r2SCAN meta-GGA predicts that W<sub>5</sub>Re<sub>3</sub> intermetallic (P-4m2, No. 115) has a formation energy of 0.0 eV per atom.
r2SCAN+rVV10 predicts that Pd<sub>3</sub>SeS<sub>2</sub> (103) (P4<sub>2</sub>/mmc, No. 131) has a work function of 5.5 eV.
r2SCAN+rVV10 gives CuPtO2 (Pmna) a density of 10.35 g/cm³, an energy above competing phases of -31 meV/atom and a cohesive energy of 4.65 eV/atom.
As measured, BP (F-43m) has a highest zone-centre phonon of 794 cm⁻¹ (zinc blende, 300 K, Raman scattering). r2SCAN, harmonic predicts that zinc-blende BP (F-43m, No. 216) has a lowest optical phonon at Γ (negative if imaginary) by r2SCAN of 818 cm⁻¹, a highest phonon at Γ without the LO shift by r2SCAN of 818 cm⁻¹, a lowest phonon among the waves that double the cell (negative if imaginary) by r2SCAN of 233 cm⁻¹, a most imaginary phonon (negative, or 0 if there is none) by r2SCAN of 0 cm⁻¹, a top of the phonon spectrum by r2SCAN of 822 cm⁻¹ and a mean phonon frequency by r2SCAN of 551 cm⁻¹.
r2SCAN, harmonic gives lithium vanadium oxide (LiVO<sub>3</sub>) (R3c, No. 161) a lowest optical phonon at Γ (negative if imaginary) by r2SCAN of 184 cm⁻¹, a highest phonon at Γ without the LO shift by r2SCAN of 917 cm⁻¹, a lowest phonon among the waves that double the cell (negative if imaginary) by r2SCAN of 124 cm⁻¹, a most imaginary phonon (negative, or 0 if there is none) by r2SCAN of 0 cm⁻¹, a top of the phonon spectrum by r2SCAN of 930 cm⁻¹ and a mean phonon frequency by r2SCAN of 412 cm⁻¹.
DD-r2SCANH with spin-orbit coupling gives cesium aluminum titanium oxide (CsAlTiO<sub>4</sub>) (F-43m, No. 216) a theoretical band gap of 8.1 eV.
Boltzmann equation in r2SCAN, with Pd's mass set to 54.9 gives PdGe<sub>2</sub>O<sub>6</sub> (P4<sub>2</sub>/mnm, No. 136) (temperature: 300, grain: 20, mass of: Pd, mass: 54.9) a mean lattice thermal conductivity in grains of 20 nm at 300 K by the Boltzmann equation in r2SCAN, with one element's mass changed of 9.29 W/(m K).
r2SCAN, from the optical spectrum gives aluminum tungsten chloride (Al<sub>2</sub>WCl<sub>2</sub>) (I4/mmm, No. 139) a plasma energy of the free electrons of 2.73 eV.
r2SCAN+U predicts that iron platinum oxide (Fe<sub>2</sub>Pt<sub>2</sub>O<sub>7</sub>) (P2<sub>1</sub>/c, No. 14) has a shear modulus of 83 GPa and a Young's modulus of 222 GPa.
r2SCAN meta-GGA gives Co4Sn3Ge3Te6 (R-3) a magnetic moment of 0.0 μB per atom.
HSE06 hybrid DFT predicts that SnGe<sub>5</sub>O<sub>12</sub> (P-31m, No. 162) has a theoretical band gap of 3.3 eV.
r2SCAN meta-GGA predicts that BeSiS<sub>3</sub> (P4<sub>2</sub>/mnm, No. 136) has a volume of 19 Å³ per atom.